Computed values

At the GW (G0W0 from r2SCAN) level, SrNb2O6 in C2/m shows a theoretical largest Eg near the Fermi energy of 5.687 eV and a theoretical occupied-unoccupied gap of 5.687 eV. As measured, SrNb2O6 (P21/c) has a band gap of 4.18 eV (powder, UV-vis diffuse reflectance absorption edge).
At the DFT-PBEsol level, a (100) surface slab of Ta4Mo (thickness ≈ 11 Å, indexed as {210} in the underlying cubic cell, Zr substituted for the outermost Ta) shows a ⟨dNN⟩ of 2.737 Å, a vertical distance between the top and bottom atoms of 10.20 Å and a substituent–host nearest-neighbor distance in the film of 2.817 Å.